Computed values

GGA-PBE run on AlB2N2P (I-4m2) finished: elastic tensor component C13 = 126.7 GPa, elastic tensor component C33 = 389.0 GPa, elastic tensor component C44 = 191.8 GPa, Poisson's ratio (Voigt–Reuss–Hill average) = 0.188, hardness (Vickers, empirical estimate) = 24.71 GPa, v_L (polycrystal) = 11.63 km s⁻¹
RPBE+D3 run on cesium auride (Pm-3m), ε_biax = +2.4% in the (110) plane finished: volume per atom = 48.0 Å3/atom; vs measured: unstrained CsAu (Pm-3m): volume = 38.60 Å³/atom (293 K, diffraction)
WC run on HfWN2 (P-6m2) finished: average DOS within approximately ±0.2 eV of the Fermi level = 0.169 states/eV per atom, mean magnitude of the group velocity on the Fermi surface = 2.767 10⁵ m/s
GGA-PBEsol run on bcc potassium, ε_biax = -1.6% in the (110) plane finished: volume per atom = 69.7 Å3/atom; vs measured: unstrained K (Im-3m): volume = 72.23 Å³/atom (78 K, diffraction)
GGA-PBEsol run on TaNb2 (I4/mmm) finished: lowest zone-center optical phonon frequency (negative if imaginary) = 152.4 cm⁻¹, phonon-limited basal-plane resistivity at room temperature = 16.75 μΩ-cm, phonon resistivity ρ_ph parallel to c at room temperature = 20.26 μΩ-cm, λ_e-ph = 1.130, electron mean free path at room temperature = 2.889 nm
MACE-MPA-0 (machine-learned potential) run on AlB2-type ZrB2 (P6/mmm), -1% biaxial strain in the (10-10) plane finished: ΔE vs. the undeformed cell = 3.870 meV atom⁻¹, mean in-plane stress (negative in compression) = -5.984 GPa
DFT-LDA run on TiNiSi (F-43m) finished: lowest zone-center optical phonon frequency (negative if imaginary) = 311.9 cm⁻¹
vdW-DF-C09 run on Cu3Au-type Pt3In finished: average DOS within approximately ±0.2 eV of the Fermi level = 0.757 states/eV per atom, mean magnitude of the group velocity on the Fermi surface = 3.911 10⁵ m/s
GGA-PBEsol run on B2 RuTi finished: Debye temperature from elastic constants = 501.9 K
GGA-PBEsol run on RuCuAl (I4mm), lattice fixed to that of NiCuAl (remark: without LO-TO splitting) finished: highest phonon wavenumber at q = 0 (without LO–TO splitting) = 363 cm⁻¹
DFT-LDA run on YAgO2 (P63/mmc) finished: bulk modulus B_0 = 128 GPa
GGA-PBEsol run on Ti2CGe MAX phase (remark: doubtful) finished: average DOS within approximately ±0.2 eV of the Fermi level = 0.391 states/eV per atom